At the rev-vdW-DF2 level, Pt2Pd2Zn in Immm shows a calculated band gap of 0.00 eV.
According to DFT-HSE06, Ru₂CoAl₃ in P-3m1 has a calculated band gap of 0.00 eV.
At the PBE0 level, BaSrMo₂O₈ in Pm shows a calculated band gap of 6.42 eV. Experimentally, BaSrMo2O8 (alloy, I41/a) has a band gap of 4.71 eV (nanostructure, UV-visible absorption).
At the DFT-PBEsol level, BeHgSn2As4 in I-42m shows a calculated band gap of 0.00 eV.
According to DFT-HSE06, CaSr₃Zn₂ in P4mm has a calculated band gap of 0.00 eV.
According to DFT-HSE06, In2Ga2AsP3 in Pm has a calculated band gap of 1.54 eV.
At the DFT-HSE06 level, TaWPd₂ in P4mm shows a calculated band gap of 0.00 eV.
According to rVV10, SiF4 in I-43m (at 4 GPa) has a calculated band gap of 7.48 eV.
At the DFT-HSE06 level, SnSe₂ in P2₁ shows a calculated band gap of 1.90 eV. Measurements on SnSe2 (phase not stated) find a band gap of 1.0 eV (single crystal, indirect).
According to DFT-HSE06, ReTe₂ in P6₃/mmc has a calculated band gap of 0.00 eV.
According to DFT-HSE06, chalcostibite CuSbS₂ (-1.6% isotropic strain within the (001) plane) has a calculated band gap of 1.82 eV. Experiment gives CuSbS2 (Pnma) an optical gap of 1.4 eV (taken as an indirect edge, at an unstated temperature, by diffuse reflectance, on a powder).
According to DFT-HSE06, scheelite CaWO₄ (at 6 GPa) has a calculated band gap of 5.79 eV.